Task: estimate the PBEsol result for Ga2CaO4 (#227).
Answer: bulk modulus 158 GPa

Q: What does r2SCAN give for ordered LiGaSe0.5Te1.5 (#5)?
A: The volume is 28 Å³/atom.

Task: estimate the r2SCAN result for Bi4Ga4HgSe (#160).
Answer: density 7.318 g/cm³, mean distance to the nearest neighbour 2.685 Å, lattice constant a 4.485 Å, lattice constant c 54.48 Å and mean distance from the Bi site to its 4 nearest neighbours 2.751 Å

Q: What does r2SCAN give for ZnAl2Fe9 (#164)?
A: The volume is 12 Å³/atom.

Q: What does optB88-vdW give for SnPb3SeTe3 (#123)?
A: The volume is 35 Å³/atom.

Task: estimate the PBEsol result for ordered InAs0.25P0.75 (#8).
Answer: hole mass (harmonic mean over directions) 0.089 m_e, shear modulus (Hill average) 30.22 GPa, Young's modulus (Hill average) 78.26 GPa, Poisson's ratio (Hill average) 0.295 and Vickers hardness (empirical estimate) 4.563 GPa

Q: What does PBEsol give for AgYSr2Se4 (#10)?
A: The theoretical smallest direct gap is 1.050 eV.

Q: What does AM05 give for CuAuPtTi (#119)?
A: The formation energy is -0.5 eV/atom.

Task: estimate the PBEsol+D3(BJ) result for AsPO2F6 (#2).
Answer: electron effective mass 1.56 m_e

Measurements on MgS (Fm-3m) find a refractive index of 2.268 (at 589 nm, 298 K). Measurements on MgS (rock-salt, Fm-3m) find an electronic permittivity of 5.11.
Task: estimate the r2SCAN result for MgS (P3m1).
Answer: lowest optical phonon at the zone centre (negative if imaginary) 48.60 cm⁻¹, mean electronic relative permittivity 3.759, long-wavelength refractive index (mean over directions) 1.939 and birefringence (extraordinary less ordinary index) 0.014

Task: estimate the SevenNet-0 (machine-learned potential) result for AlGa3PN3 (#6) (+0.8% uniaxial strain parallel to [100]).
Answer: lowest optical phonon at the zone centre (negative if imaginary) 91.87 cm⁻¹

Experimentally, TiS2 (C2/m) has a volume of 39.12 Å³/atom (diffraction).
Q: What does HSE06 give for TiS2 (#136)?
A: The volume is 19 Å³/atom.

Task: estimate the HSE12+SOC result for V3WN4 (#35).
Answer: volume 9 Å³/atom

Q: What does PET-OMAD-S (machine-learned potential) give for RuB (#194)?
A: The shear modulus (Hill average) is 184.1 GPa, the Young's modulus (Hill average) is 458.1 GPa, the energy relative to the P-6m2 structure is 112.8 meV/atom, the Poisson's ratio (Hill average) is 0.244, the longitudinal speed of sound in a polycrystal is 7.662 km/s and the transverse speed of sound in a polycrystal is 4.456 km/s.

Q: What does r²SCAN+D3(BJ)-ATM give for ordered Sr0.5Ba0.5O2 (#5) (in the unit cell of SrCaO4) (remark: doubtful: this method may have relaxed the cell to another structure than the given one; without LO-TO splitting)?
A: The highest zone-center phonon is 1059 cm-1.

Q: What does r2SCAN give for Ru3GeSi2 (P4/mmm)?
A: The resistivity times mean free path, ρλ (along c) is 17.56 10⁻¹⁶ Ω m².